Simulation summary

formula  symmetry  system  functional  result  lab value
chalcopyrite CuInSe2  I-42d  +0.75% biaxial strain in the (001) plane  PBEsol  strain normal to the (001) plane -1.017 %  -
Al₈Ni₇Co  Pmmm  +1% biaxial strain parallel to (001), zero out-of-plane strain  PBE  mean distance to the nearest neighbour 2.514 Å; shortest distance from Ni to its first shell of neighbours 2.513 Å; longest distance from Ni to its first shell of neighbours 2.526 Å  -
defect chalcopyrite Al₂CdTe₄  I4̄  uniaxial strain ε = +2% along [100]  MACE-MPA-0 (machine-learned potential)  volume 34.4 Å³/atom  -
NbCo2  Fd-3m  -  LDA  volume 12.0 Å³/atom  volume 12.95 Å³/atom (diffraction)
Al₂S₂Te  I4₁md  in the Ga₂S₂Te lattice  r²SCAN  mean electron mass 0.54 m_e  -
ordered Zr₀.₇₅Ti₀.₂₅O₂  I4̄2m  -1.5% isotropic strain within the (001) plane  rigid-ion Morse (force field)  energy relative to the unstrained cell 10.16 meV/atom; mean in-plane stress, positive in tension -9.953 GPa  -
ordered Ge₀.₄Si₀.₆  Imm2  uniaxial strain ε = +0.5% along [001]  Tersoff (force field)  volume 21.1 Å³/atom  -
GaB₄As₅  Cm  -  PBEsol  energy of formation 0.01 eV/atom  -